DFT results

With r2SCAN, we obtain for SrPdIn$_3$Ga (space group Cm) (-1.5% uniaxial deformation along [010]) a cell volume per atom of 23 Å^3/atom.
Calculations on Ca$_3$FeRuO$_8$ (space group R3m) with r2SCAN yield a cell volume per atom of 13 Å^3/atom.
Calculations on Si (space group Ia$\bar{3}$) (+1.5% uniaxial deformation along [110]) with spline MEAM (force field) yield a cell volume per atom of 17 Å^3/atom. Experimentally, unstrained Si (Ia-3) has a volume of 18.26 Å³/atom (diffraction).
With EAM (force field), we obtain for Ta5Mo (space group P-3m1) a cell volume per atom of 18 Å^3/atom.
Calculations on Ni6CuAgGa4 (space group I4/mmm) (+1% biaxial strain in the (100) plane) with PET-MAD-S 1.6 (machine-learned potential) yield a cell volume per atom of 12 Å^3/atom.
With PET-OMat-S (machine-learned potential), we obtain for MnGe$_4$S$_5$ (space group I4) (remark: not the ground state) a cell volume per atom of 20 Å^3/atom.
Calculations on SrRu2Se6 (space group P-31m) with PBEsol yield a cell volume per atom of 22 Å^3/atom.
With PBEsol, we obtain for B$_7$P$_3$As$_2$Sb$_2$ (space group R3m) a cell volume per atom of 14 Å^3/atom.
Calculations on ordered Hf$_{0.5}$Zr$_{0.5}$Si (space group P4/mmm) (+3% uniaxial deformation along [100]) with r2SCAN yield a cell volume per atom of 20 Å^3/atom.
With PBEsol, we obtain for Ba$_2$Mg$_2$AsSbF$_2$ (space group P4mm) a cell volume per atom of 24 Å^3/atom.
With BEEF-vdW, we obtain for Pt$_6$InGe (space group Fmmm) a cell volume per atom of 17 Å^3/atom.
With r²SCAN+SOC, we obtain for Ti$_6$RuTeSe (space group P$\bar{6}$2c) a cell volume per atom of 17 Å^3/atom.
Calculations on Ba$_2$UCrO$_6$ (space group Fm$\bar{3}$m) with r2SCAN yield a cell volume per atom of 14 Å^3/atom.
Calculations on ordered GaSe$_{0.5}$S$_{0.5}$ (space group Cm) (-1% uniaxial deformation along [100]) with PET-OMat-S+D3(BJ) (machine-learned potential) (remark: doubtful: it relaxed to a cell whose proportions differ from the given one's by over 8%) yield a cell volume per atom of 23 Å^3/atom.
Calculations on AgSnBi (space group F$\bar{4}$3m) with SevenNet-0 (machine-learned potential) yield a cell volume per atom of 28 Å^3/atom.
With HSE06, we obtain for Nb$_2$TaSiGe$_5$ (space group C2) (+1.2% biaxial strain parallel to (001)) a cell volume per atom of 16 Å^3/atom.
Calculations on SbOCl (space group P4/nmm) with r2SCAN yield a cell volume per atom of 18 Å^3/atom. In the lab, SbOCl (P21/c) shows a volume of 22.66 Å³/atom (diffraction).
With r2SCAN, we obtain for HfZr3O8 (space group P-4m2) a cell volume per atom of 11 Å^3/atom.
With PBEsol, we obtain for SmTi$_2$AlN (space group P4/mmm) (P = 3 GPa) a cell volume per atom of 16 Å^3/atom.
Calculations on SnCd$_5$Se$_5$Te (space group P2/m) (P = 3 GPa) with r2SCAN yield a cell volume per atom of 24 Å^3/atom.
Calculations on Co$_2$AgCuAl$_6$ (space group P3m1) with PBEsol yield a cell volume per atom of 15 Å^3/atom.
With r2SCAN, we obtain for Sr$_2$ScTaO$_6$ (space group P4/mmm) a cell volume per atom of 13 Å^3/atom.
With r2SCAN, we obtain for SbP$_3$ (space group R3) a cell volume per atom of 23 Å^3/atom.
With OFR2, we obtain for SnSe$_3$ (space group P4/nmm) a cell volume per atom of 25 Å^3/atom.